DFT results

Task: estimate the PET-OMat-S (machine-learned potential) result for B20 RuGe (P213).
Answer: atomic volume 15 Å^3/atom

Task: estimate the RPBE result for MoGa4 (No. 71) (remark: doubtful: it includes the strain energy of another functional's geometry).
Answer: heat of formation 0.1 eV per atom

Measurements on PtFe (L1_0, P4/mmm) find a saturation moment per atom of 1.7 μB (approximate value, magnetometry).
Q: What does GGA-PBE give for PtFe (Pm-3m) (remark: not the ground state)?
A: The net magnetization is 1.7 μB/atom.

When Sb2O4 (orthorhombic, Pna21) is measured, the formation enthalpy is -908 kJ/mol.
Task: estimate the SevenNet-0 (machine-learned potential) result for SbO2 (No. 136).
Answer: heat of formation -1.3 eV per atom

Q: What does GGA-PBE give for CsBa2AsBr2 (No. 187) (ε_biax = +1.5% in the (0001) plane)?
A: The atomic volume is 43 Å^3/atom.

Task: estimate the GGA-PBE result for RhO2 (No. 141) (remark: doubtful: it includes the strain energy of another functional's geometry).
Answer: energy relative to the rutile phase 192.5 meV atom⁻¹

Q: What does SevenNet-l3i5 (machine-learned potential) give for MgAgZnPb (F-43m)?
A: The heat of formation is 0.0 eV per atom.

Task: estimate the SCAN result for CuPt-ordered InGaAs2 (R3m) (remark: doubtful: it includes the strain energy of another functional's geometry).
Answer: heat of formation -0.3 eV per atom

When SrSe (NaCl structure, Fm-3m) at ambient pressure is measured, the band gap is 3.81 eV (2 K, indirect, X-Gamma).
Q: What does HSE06@PBE give for rock-salt SrSe (pressure: 1 GPa)?
A: The calculated VBM–CBM gap is 3.1 eV.

Task: estimate the PET-OMAD-S (machine-learned potential) result for wurtzite BN (+2% axial strain in the [11-20] direction).
Answer: strain energy per atom 6.058 meV atom⁻¹ and uniaxial stress (+ tensile, − compressive) 16.18 GPa

Task: estimate the PBE+D3 result for AlBNAs (P-6m2).
Answer: elastic stiffness c33 26.43 GPa, elastic stiffness c44 8.00 GPa and Poisson's ratio (Voigt–Reuss–Hill average) 0.249

Q: What does GGA-PBEsol give for SrCaO2 (No. 187)?
A: The atomic volume is 15 Å^3/atom.

As measured, LuAlO3 (P63/mmc) has a = 3.614, c = 10.5 Å. As measured, LuAlO3 (perovskite, Pnma) has a density of 8.3 g/cm³ (single crystal, Ce-activated).
Q: What does GGA-PBEsol give for LuAlO3 (No. 194)?
A: The density ρ is 7.373 g/cm^3, the average nearest-neighbor distance is 1.926 angstrom, the a is 3.366 angstrom, the c-axis lattice parameter is 11.47 angstrom and the mean Lu-site bond distance (CN = 6) is 2.205 angstrom.

Task: estimate the GGA-PBE result for InGa3N3Sb (No. 25) (+1.6% axial strain in the [100] direction).
Answer: largest Sb–ligand distance in the first coordination shell 3.315 angstrom and strain averaged over the two transverse directions -0.565 %

Task: estimate the PBE+D3(BJ) result for LaOI (No. 129).
Answer: lowest optical-branch frequency at the BZ center (negative for an imaginary mode) 64.70 cm^-1, ε∞ (isotropic average) 5.009, isotropically averaged refractive index n(λ → ∞) 2.238 and ne − no -0.124

Q: What does SevenNet-l3i5 (machine-learned potential) give for Cr4ZnSiC2 (No. 187)?
A: The K0 is 183 GPa.

Experiment gives unstrained MgF2 (P42/mnm) a highest zone-centre phonon of 515 cm⁻¹ (polarized Raman scattering at room temperature).
Task: estimate the WC result for rutile MgF2 (No. 136) (-4.5% axial strain in the [100] direction) (remark: without LO-TO splitting).
Answer: ω_max(Γ) 502 cm^-1

Experimentally, WMoS2Se2 (alloy, P63/mmc) has an optical gap of 1.74 eV (nanostructure, UV-Vis absorbance).
Task: estimate the PBE+D3(BJ) result for WMoS2Se2 (No. 187).
Answer: calculated direct band gap 1.181 eV

Q: What does r²SCAN give for Sn3SiGe2 (Imm2) (-2% biaxial strain in the (001) plane)?
A: The strain energy per atom is 7.154 meV atom⁻¹ and the mean biaxial stress (tension positive) is -2.078 GPa.

Q: What does PET-OMat-S (machine-learned potential) give for HfTaFe4 (No. 186) (+1.5% biaxial strain parallel to (0001), zero out-of-plane strain)?
A: The strain energy per atom is 4.906 meV atom⁻¹ and the mean biaxial stress (tension positive) is 4.084 GPa.

Q: What does r²SCAN give for HfZr3N4 (No. 12)?
A: The mean density of states in a window of roughly ±0.4 eV centred on EF is 0.304 states/eV per atom.

In experiments on unstrained TiSe2 (P-3m1), the C12 is 42 GPa. In experiments on unstrained TiSe2 (trigonal, P-3m1), the C11 is 120 GPa (single crystal, inelastic neutron scattering).
Q: What does PBE+D3(BJ) give for TiSe2 (P-3m1) (on the lattice of SnSe2)?
A: The average vF is 1.998 10⁵ m/s, the Hill shear modulus is 13.56 GPa, the Young's modulus (Voigt–Reuss–Hill average) is 26.74 GPa, the elastic stiffness c11 is 57.00 GPa, the elastic stiffness c12 is 0.16 GPa and the elastic stiffness c13 is -2.89 GPa.

Q: What does r²SCAN give for Cr7PbO12 (No. 148)?
A: The net magnetization is 1.0 μB/atom.

When FeSi (cubic FeSi (B20), P213) at ambient pressure is measured, the smallest direct gap is 0.07 eV (single crystal, 7 K, spectroscopic ellipsometry).
Task: estimate the LDA result for epsilon-FeSi (P213) (at 6 GPa) (remark: doubtful: the gap is so narrow that the bands may be crossed or inverted).
Answer: calculated direct band gap 0.138 eV